We ran HSE06 hybrid DFT on chalcopyrite AlCuS₂ (structure relaxed at the r²SCAN level) and found that its calculated band gap E_g is 3.15 eV. Experiment gives it a band gap of 3.5 eV (chalcopyrite, 298 K).
We ran HSE06 hybrid DFT on barium lanthanum zinc oxide (BaLa₂ZnO₅) (I4/mcm, #140) and found that its calculated band gap E_g is 4.67 eV. In the lab, it shows an optical gap of 4.7 eV (roughly, from a Tauc plot for an indirect gap, at an unstated temperature, by diffuse reflectance, on a powder).
When GdFeO3 (Pnma) is calculated with PBE0, the calculated band gap E_g is 4.40 eV. In the lab, GdFeO3 (Pnma) shows a band gap of 2.21 eV (powder, UV-vis absorption).
We ran MS2 on potassium boride (KB₆) (Pm3̄m, #221) and found that its calculated band gap E_g is 0.00 eV.
We ran r2SCAN0 on cubic perovskite NiKF₃ and found that its calculated band gap E_g is 8.30 eV. In experiments on NiKF3 (Pm-3m), the band gap is 6.2 eV (cubic perovskite, approximate value).
When δ-MoN (P6₃mc, #186) is calculated with MS2, the calculated band gap E_g is 0.00 eV. In the lab, it shows a band gap of 0 eV (a metal, no gap).
We ran r2SCAN+D4 on TlCl (Pm-3m) and found that its calculated band gap E_g is 2.49 eV. In the lab, TlCl (Pm-3m) shows a band gap of 3.2 eV (cubic).
We ran r2SCANh on Bi2O2Se (I4/mmm) (on the r2SCAN structure) and found that its calculated band gap E_g is 1.28 eV.